* Cu2ZnSiSe2S2 (C2): HSE06+D3 total magnetic moment per atom 0.00 μB/atom
* Lu6WO12 (R-3): HSE06 computed band gap 4.34 eV
* intermetallic Tb$_{2}$MgNi$_{2}$(211) surface (P4/mbm), no spin: r2SCAN+rVV10 surface energy 1.38 J/m^2
* Be2TeSe (I-42d): r2SCAN+rVV10 density 4.73 g/cc, energy above the convex hull of competing phases 27 meV atom⁻¹, crystal binding energy relative to isolated atoms 3.91 eV/atom
* strontium iron palladium oxide (Sr$_{2}$FePdO$_{6}$) (R$\bar{3}$): r2SCAN computed band gap 0.00 eV
* scandium zinc sulfide (Sc$_{2}$ZnS) (P6$_{3}$/mmc): r2SCAN G 43 GPa, Young's modulus 110 GPa
* SbTe$_{3}$ (P4/mmm): r2SCAN+rVV10 formation energy 0.04 eV/atom
* lapieite (CuNiSbS$_{3}$): r2SCAN+rVV10 formation energy -0.40 eV/atom
* LiMgAlMo3O12 (P-1), (100) surface: r2SCAN IP 7.62 eV
* Ba5SiI4 (I4/m), (121) surface: r2SCAN E$_{vac}$ − E$_{F}$ 2.37 eV
* MnBrF (Pmmn): r2SCAN formation energy -2.01 eV/atom
* lanthanum nickel silicide (LaNi$_{3}$Si$_{2}$) (P6$_{3}$/mmc): r2SCAN volume per atom 15.4 Å³ per atom
* cadmium beryllium sulfide (Cd$_{3}$BeS$_{4}$) (I$\bar{4}$2m): r2SCAN volume per atom 22.1 Å³ per atom
* CoPSe (cobalt phosphoselenide) (Pbca), temperature: 600, carriers: holes, doping: 19: phonons at Γ and the response to a field (r2SCAN+rVV10) static permittivity entered in the AMSET transport calculation 22.4, effective polar optical phonon energy ħω_po 49 meV
* Mg2HgN2 (I4/mmm): r2SCAN density 7.12 g/cc, energy above the convex hull of competing phases 245 meV atom⁻¹, crystal binding energy relative to isolated atoms 3.06 eV/atom
* Sb$_{16}$Te$_{3}$ (R$\bar{3}$m): Meep, on r2SCAN+rVV10 wire-grid polarizer extinction ratio at 193 nm 8.6 dB, wire grid polarizer transmission (193 nm) 24 %
* Sc$_{4}$C$_{2}$As (Cmcm): PBEsol (remark: the magnetic order is undecided) total magnetic moment per atom 0.11 μB/atom
* zinc beryllium oxide (Zn$_{3}$BeO$_{4}$) (I$\bar{4}$2m), temperature: 300, grain: 20, mass of: Be, mass: 65.4: Boltzmann equation in r2SCAN, with Be's mass set to 65.4 average lattice thermal conductivity at room temperature (BTE, r2SCAN) with the atomic mass of one element changed 26.83 W/m·K, r2SCAN Boltzmann-transport lattice thermal conductivity κ$_{l}$ along the best-conducting direction at room temperature after mass substitution on one element 27.80 W/m·K, lowest directional κ$_{L}$ at room temperature (r2SCAN, phonon BTE, mass of one element altered) 24.91 W/m·K, κ$_{lat}$ anisotropy ratio (max/min) at room temperature from the r2SCAN phonon BTE with mass substitution on a single element 1.12, orientationally averaged lattice thermal conductivity κ$_{l}$ at room temperature with monoisotopic elements and mass substitution on one species (Peierls–Boltzmann equation, r2SCAN) 28.37 W/m·K, mean phonon Γ/ω at room temperature (r2SCAN BTE, atomic mass of one species altered) 1.10 %
* HoFe3Ge2 (P63/mmc, No. 194): r2SCAN volume per atom 15.7 Å³ per atom
* NbBr$_{2}$Cl$_{2}$ (Immm), temperature: 300, mass of: Br, mass: 35.5: Boltzmann equation in r2SCAN+rVV10, with Br's mass set to 35.5 average lattice thermal conductivity at room temperature (BTE, r2SCAN) with the atomic mass of one element changed 2.13 W/m·K, r2SCAN Boltzmann-transport lattice thermal conductivity κ$_{l}$ along the best-conducting direction at room temperature after mass substitution on one element 5.01 W/m·K, lowest directional κ$_{L}$ at room temperature (r2SCAN, phonon BTE, mass of one element altered) 0.60 W/m·K, κ$_{lat}$ anisotropy ratio (max/min) at room temperature from the r2SCAN phonon BTE with mass substitution on a single element 8.39, orientationally averaged lattice thermal conductivity κ$_{l}$ at room temperature with monoisotopic elements and mass substitution on one species (Peierls–Boltzmann equation, r2SCAN) 2.16 W/m·K, mean phonon Γ/ω at room temperature (r2SCAN BTE, atomic mass of one species altered) 2.41 %
* scandium gallium sulfide (Sc$_{5}$GaS$_{4}$) (I4/m): r2SCAN formation energy -1.83 eV/atom
* tantalum niobium vanadium oxide (Ta$_{3}$NbV$_{4}$O$_{20}$) (Pm): r2SCAN+rVV10 volume per atom 16.4 Å³ per atom
* cubic Na3SbSe4 (I-43m), (321) surface: r2SCAN+rVV10 surface energy 0.45 J/m^2
* FeCr$_{2}$S$_{4}$ (iron chromium sulfide) (C2/m): r2SCAN formation energy -0.90 eV/atom [observed: FeCr2S4 (daubreelite, Fd-3m): formation enthalpy -566.8 kJ/mol (298.15 K)]
* Ba3Ir (P63/mcm), (21-30) surface: r2SCAN E$_{vac}$ − E$_{F}$ 2.31 eV
* scandium ruthenium boride (ScRuB$_{4}$) (Cmmm): Meep, on r2SCAN wire-grid polarizer extinction ratio at 365 nm 32.5 dB, wire grid polarizer transmission (365 nm) 65 %
* ordered inverse spinel zinc orthotitanate: HSE06 formation energy -2.25 eV/atom [observed: formation enthalpy -1649.8 kJ/mol (tetragonal, 298 K)]
* Sc2MoO6 (P42/mnm): HSE06 computed minimum direct energy gap 3.08 eV, computed band gap including spin-orbit coupling 3.06 eV
* CuMgInTe3 (I-42d): HSE06 computed minimum direct energy gap 1.46 eV
* alpha-germanium selenide, temperature: 300: Boltzmann equation in PET-OMAD, on a structure that the potential relaxed and DFT didn't coherence fraction κ$_{C}$/κ$_{L}$ at room temperature (MLIP, BTE) 6.00 %, four-phonon scattering fraction for heat-carrying phonons at room temperature (BTE, MLIP) 15.0 %, thermal-conductivity-weighted median phonon mean free path at room temperature from the BTE with a machine-learning interatomic potential 9.5 nm, phonon thermal conductivity along a at room temperature from the BTE with MLIP force constants 0.86 W/m·K, phononic thermal conductivity κ$_{ph}$ parallel to the crystallographic b axis at room temperature from the BTE with a machine learning potential (MLP) 3.99 W/m·K, lattice thermal conductivity along [001] at room temperature obtained by solving the BTE with MLIP force constants 1.94 W/m·K [observed: thermal conductivity 1.57 W/(m K) (polycrystal, 94% dense, 300 K, laser flash), thermal conductivity 2.5 W/(m K) (300 K)]
* potassium vanadium fluoride (K$_{5}$V$_{3}$F$_{14}$) (P4/mnc): r2SCAN+U volume per atom 15.3 Å³ per atom
* BeSiAsP (Cc): r2SCAN density 3.34 g/cc, energy above the convex hull of competing phases 4 meV atom⁻¹, crystal binding energy relative to isolated atoms 4.05 eV/atom